Na₄AgI₅ (R3̄m, #166) was studied in SevenNet-0 (machine-learned potential), where its enthalpy of formation equals -1.17 eV per atom.

Ba4SSe3 (Cmmm) was studied in LDA, where its enthalpy of formation equals -2.10 eV per atom.

C₁₀H₆Cl₂AuI₄N₂ (P1̄, #2) was studied in LDA (remark: doubtful: it includes the strain energy of another functional's geometry), where its enthalpy of formation equals -0.03 eV per atom.

When HgSe (F-43m) is measured, the formation enthalpy is -10.4 kcal/mol (298 K). tiemannite (mercuric selenide) was studied in SCAN (remark: doubtful: it includes the strain energy of another functional's geometry), where its enthalpy of formation equals -0.22 eV per atom.

Within PET-OMAD-S (machine-learned potential), MgZnSnAl₂ (I4mm, #107) is found to have an enthalpy of formation of 0.03 eV per atom.

Within r2SCAN, TaSn (F4̄3m, #216) is found to have an enthalpy of formation of 1.58 eV per atom.

Within SCAN, ordered Sn₀.₆₂₅Ge₀.₃₇₅O (P4mm, #99) (P4mm configuration, 33% heteroatomic pairs) (remark: doubtful: it includes the strain energy of another functional's geometry) is found to have an enthalpy of formation of -1.26 eV per atom.

Ti₃NP (I4/mcm, #140) was studied in HSE06 (remark: doubtful: it includes the strain energy of another functional's geometry), where its enthalpy of formation equals -1.25 eV per atom.

HfMo2Si3C6 (P3m1) was studied in HSE06 (remark: doubtful: it includes the strain energy of another functional's geometry), where its enthalpy of formation equals 0.18 eV per atom.

Within MACE-MPA-0 (machine-learned potential), Na2LiCoH6 (P-3m1) is found to have an enthalpy of formation of -0.33 eV per atom.

Within r2SCAN, BiTaS₄ (Pnna, #52) (remark: doubtful: it includes the strain energy of another functional's geometry) is found to have an enthalpy of formation of -0.62 eV per atom.

Within r2SCAN, BaSrLaRuO₆ (F4̄3m, #216) (remark: not the ground state) is found to have an enthalpy of formation of -2.59 eV per atom.

ikunolite (Bi₄S₃) was studied in LDA, where its enthalpy of formation equals -0.36 eV per atom.

Within r2SCAN, Ti₃Au₃Zn₃Al₂Ga (P1̄, #2) is found to have an enthalpy of formation of -0.40 eV per atom.

Within r²SCAN+D4, pyrophyllite dehydroxylate (Al₂Si₄O₁₁) (remark: doubtful: it includes the strain energy of another functional's geometry) is found to have an enthalpy of formation of -3.14 eV per atom.

In the lab, Cu3SbS4 (I-42m) shows a formation enthalpy of -248 kJ/mol (powder, 298 K, EMF). Within PBEsol, Cu₃SbS₄ (P4̄3m, #215) is found to have an enthalpy of formation of -0.26 eV per atom.

Within r²SCAN+SOC, Rb₂Pb₃Te₅ (C2/m, #12) (remark: doubtful: it includes the strain energy of another functional's geometry) is found to have an enthalpy of formation of -0.61 eV per atom.

Within PBEsol, CePdSi (P6₃/mmc, #194) is found to have an enthalpy of formation of -0.87 eV per atom.

Within r2SCAN, MoFeIrSn (R3m, #160) is found to have an enthalpy of formation of 0.08 eV per atom.

La4TiAsTe2 (P2/m) was studied in PBEsol, where its enthalpy of formation equals -0.87 eV per atom.

Within r2SCAN, TaCr₈ (I4/mmm, #139) is found to have an enthalpy of formation of 0.29 eV per atom.

In₄GaScSb₆ (Pmm2, #25) was studied in rSCAN (remark: doubtful: it includes the strain energy of another functional's geometry), where its enthalpy of formation equals -0.28 eV per atom.

Within SevenNet-0 (machine-learned potential), GdNiSi (I41md) is found to have an enthalpy of formation of -0.82 eV per atom.

Pd₂GeS₆ (C2/m, #12) was studied in PBEsol (remark: doubtful: it includes the strain energy of another functional's geometry), where its enthalpy of formation equals -0.30 eV per atom.